Calculated properties

Crystal  Space group  Method  Formation energy [eV per atom]  observed
SrSi2 (strontium silicide)  I4/mmm, #139  MACE-MPA-0 (machine-learned potential)  0.07  SrSi2 (I41/amd): formation enthalpy = -120.9 kJ/mol (298 K, Knudsen effusion mass spectrometry and weight loss)